Computed values

Sn3GeSSe7, sheet, +2% biaxial strain in its plane
functional: HSE06+D3(BJ)
remark: doubtful
CBM depth below vacuum: 5.36 eV

CuInTe2 (copper indium ditelluride) (space group R3m, #160), biaxial ε_∥ = -0.8%, (0001) plane
functional: DFT-PBEsol
unit cell dimension a: 4.312 Å
c lattice constant: 21.62 Å
volumetric mass density: 6.204 g/cm^3
⟨d_NN⟩: 2.606 Å
shortest bond length from Te to its first coordination sphere: 2.535 Å
distance from tellurium to the furthest atom in its first coordination sphere: 2.843 Å
measured: unstrained CuInTe2 (chalcopyrite, I-42d): density 6.1 g/cm³

Cu3Ti-type SnCu3, biaxial ε_∥ = +1.2%, (001) plane
functional: DFT-PBEsol
unit cell dimension a: 4.315 Å
lattice constant b: 5.509 Å
c lattice constant: 4.701 Å
volumetric mass density: 9.194 g/cm^3
⟨d_NN⟩: 2.603 Å
shortest bond length from Sn to its first coordination sphere: 2.705 Å
measured: SnCu3 (Pmmn): a = 4.32, b = 5.49, c = 4.74 Å (diffraction, on the paper's own axes); unstrained SnCu3 (orthorhombic Cu3Ti type, Pmmn): density 8.9 g/cm³

CdCu3O4 (space group P3m1)
functional: DFT-r2SCAN
remark: doubtful: it includes the strain energy of another functional's geometry
formation energy from the elements: -0.63 eV/atom

CoTi7Si8 (space group Pm, #6)
functional: DFT-r2SCAN
remark: doubtful: it includes the strain energy of another functional's geometry
formation energy from the elements: -0.65 eV/atom

ordered Ge0.9Si0.1 (space group R3m, #160)
functional: MACE-MPA-0 (machine-learned potential)
formation energy from the elements: 0.01 eV/atom

NbCoCu (space group Imma), -2.4% uniaxial strain along [001]
functional: SevenNet-0 (machine-learned potential)
E_strain: 3.164 meV atom⁻¹
tension-positive uniaxial stress: -3.203 GPa

paraelectric lithium metaniobate (space group R-3c, #167)
functional: revPBE
remark: doubtful: it includes the strain energy of another functional's geometry
formation energy from the elements: -2.39 eV/atom
measured: LiNbO3 (rhombohedral, R3c): formation enthalpy -1342 kJ/mol (powder, 298 K, oxide melt solution calorimetry with thermochemical cycle)

Nb2TaPbO6 (space group Amm2, #38)
functional: MACE-MPA-0 (machine-learned potential)
formation energy from the elements: -2.06 eV/atom

VMo3N4 (space group P-3m1), +1% biaxial strain in the (0001) plane
functional: DFT-r2SCAN
atomic volume: 9.8 Å³ per atom

Sr2HfZrO6 (space group P4/mbm)
functional: DFT-PBEsol
remark: doubtful: it includes the strain energy of another functional's geometry
formation energy from the elements: -3.45 eV/atom

Pb3ZrTi2O9 (space group Pm), +1.6% uniaxial strain along [001]
functional: DFT-PBEsol
atomic volume: 13.3 Å³ per atom

Cd2AsCl (space group P3m1, #156)
functional: DFT-PBE
remark: doubtful
stiffness matrix element C11: 47.43 GPa
stiffness matrix element C12: 45.30 GPa
stiffness matrix element C13: 12.99 GPa
stiffness matrix element C33: 25.74 GPa
stiffness matrix element C44: 5.54 GPa
Hill-averaged shear modulus G_H: 4.00 GPa

Ni3IrSi4 (space group Pm, #6), (100)-plane biaxial strain: +2%, cell clamped out of plane
functional: DFT-PBE
⟨d_NN⟩: 2.348 Å
shortest bond length from Ir to its first coordination sphere: 2.381 Å
distance from iridium to the furthest atom in its first coordination sphere: 2.894 Å

ordered Ba0.5Sr0.5Hf0.5Zr0.5O3 (space group P2/m, #10), at p = 6 GPa
functional: MACE-MPA-0+D3(BJ) (machine-learned potential)
atomic volume: 14.0 Å³ per atom

Pb3HfTi2O9 (space group P4mm)
functional: LDA+U
theoretical energy gap: 1.93 eV

SrScB4C4 (space group P4/m), -3% uniaxial strain along [110]
functional: DFT-PBE
electronic density of states near the Fermi level (within about 0.2 eV): 0.108 states/eV per atom

wurtzite aluminium nitride, uniaxially strained by +0.8% along [11-20]
functional: GW (G₀W₀@LDA)
theoretical energy gap: 5.78 eV
measured: unstrained AlN (P63mc): band gap 6.02 eV

BrF3 (bromine(III) fluoride) (space group Cmc21, #36), (001)-plane biaxial strain: +1%, cell clamped out of plane
functional: vdW-DF-C09
remark: doubtful: it relaxed to a cell whose proportions differ from the given one's by over 8%
reciprocal of the direction-averaged inverse hole effective mass: 1.683 m₀
E_strain: 0.372 meV atom⁻¹
average in-plane stress (tensile positive): 0.372 GPa

ordered Sc0.5Ga0.5N (space group R-3m, #166), biaxial ε_∥ = +1%, (10-10) plane
functional: optB88-vdW
atomic volume: 10.8 Å³ per atom

IrTiSi2 (space group Pmmm, #47)
functional: DFT-r2SCAN
formation energy from the elements: -0.53 eV/atom

CuMo (space group P4/nmm, #129)
functional: DFT-PBE
electronic density of states near the Fermi level (within about 0.2 eV): 0.617 states/eV per atom
mean Fermi velocity ⟨v_F⟩: 4.105 10⁵ m/s

PdSi (palladium monosilicide) (space group F-43m, #216), at p = 12 GPa
functional: MACE-MPA-0 (machine-learned potential)
remark: without LO-TO splitting
highest phonon wavenumber at q = 0 (without LO–TO splitting): 359 cm-1

ordered In0.5Ga0.5P0.5Sb0.5 (space group Pmm2, #25), biaxial ε_∥ = -1.6%, (001) plane
functional: PET-OMAD-S+D3(BJ) (machine-learned potential)
remark: without LO-TO splitting
highest phonon wavenumber at q = 0 (without LO–TO splitting): 320 cm-1

anhydrite (CaSO4) (space group Cmcm), -0.8% uniaxial strain along [100]
functional: MACE-MPA-0 (machine-learned potential)
E_strain: 0.264 meV atom⁻¹
tension-positive uniaxial stress: -0.814 GPa

ordered Sn1.5GeSi0.5N4 (space group Pm, #6)
functional: SevenNet-l3i5 (machine-learned potential)
lowest ω_opt(Γ) (< 0 if imaginary): 64.80 cm-1

rutile molybdenum(IV) oxide (space group P42/mnm, #136), initial structure: P21/c
functional: DFT-PBEsol
formation energy from the elements: -1.89 eV/atom
measured: formation enthalpy -130 kcal/mol (tetragonal, TiO2 type, 298 K)

NiPtCu2 (space group Cmmm, #65)
functional: DFT-PBE
volumetric mass density: 12.35 g/cm^3
⟨d_NN⟩: 2.611 Å
unit cell dimension a: 5.221 Å
lattice constant b: 7.254 Å
c lattice constant: 2.705 Å
average distance from the Cu site to its 12 nearest neighbors: 2.627 Å

ordered NbMoSe2.5S0.5 (space group Pm, #6), biaxial ε_∥ = +2.4%, (001) plane
functional: DFT-PBE
unit cell dimension a: 6.743 Å
lattice constant b: 3.450 Å
c lattice constant: 9.177 Å
volumetric mass density: 6.562 g/cm^3
⟨d_NN⟩: 2.537 Å
shortest bond length from Se to its first coordination sphere: 2.462 Å

zinc-blende carborundum
functional: RPBE
atomic volume: 10.6 Å³ per atom
measured: volume 10.35 Å³/atom (diffraction)

Zr2HfN3 (space group P21/m, #11)
functional: DFT-r2SCAN
formation energy from the elements: -1.93 eV/atom

CaCuOS (space group Pmmm)
functional: DFT-PBE
unit cell dimension a: 3.689 Å
lattice constant b: 4.069 Å
c lattice constant: 4.470 Å
volumetric mass density: 3.753 g/cm^3
⟨d_NN⟩: 2.263 Å
shortest bond length from Ca to its first coordination sphere: 2.746 Å